{"compound": "sulvanite-type TaCu₃S₄", "method": "GW (G0W0 from r2SCAN)", "calculated E_g (direct) [eV]": 3.56, "calculated fundamental gap including spin–orbit effects [eV]": 3.07, "calculated lowest direct bandgap including spin-orbit interaction [eV]": 3.53, "observed": "optical gap = 2.7 eV (at an unstated temperature, by optical absorption)"}
{"compound": "ThNCl", "space_group": "P4/nmm", "method": "GW (G0W0 from r2SCAN)", "calculated E_g (direct) [eV]": 4.30, "calculated fundamental gap including spin–orbit effects [eV]": 3.88, "calculated lowest direct bandgap including spin-orbit interaction [eV]": 4.24, "observed": "band gap = 3.79 eV (UV-vis diffuse reflectance)"}